First-principles data

1. YRu3Si2 in Imma, No. 74: DFT (r2SCAN) V/N 16 Å³ per atom
2. CaSnCl4 in C2/m: HSE06+D3 V/N 28 Å³ per atom
3. Rb2Au2Sb in P-3m1, No. 164: DFT (r2SCAN) V/N 35 Å³ per atom
4. Ni2PdO4 in Fd-3m, No. 227: DFT (r2SCAN) V/N 10 Å³ per atom
5. Pd2ClF3 in Pmn21, No. 31: r²SCANh V/N 15 Å³ per atom
6. caesium hexachloroantimonate in C2/c, No. 15: DFT (PBE) V/N 34 Å³ per atom
7. europium trihydroxide in P-1, No. 2: r²SCAN+rVV10 V/N 9 Å³ per atom
8. Sr2BN2Br in R-3m, No. 166: DFT (PBE) V/N 22 Å³ per atom
9. ZnFe5O8 in P2221, No. 17: r²SCAN+U V/N 11 Å³ per atom
10. potassium metaaluminate in I-42d, No. 122: DFT (r2SCAN) V/N 14 Å³ per atom [measured: KAlO2 (Pbca): volume = 14.35 Å³/atom (300 K, diffraction)]
11. CaYMn4Ge4 in P4/mmm, No. 123: DFT (r2SCAN) V/N 18 Å³ per atom
12. Cs2Pt in P63/mmc, no spin: DFT (r2SCAN) V/N 38 Å³ per atom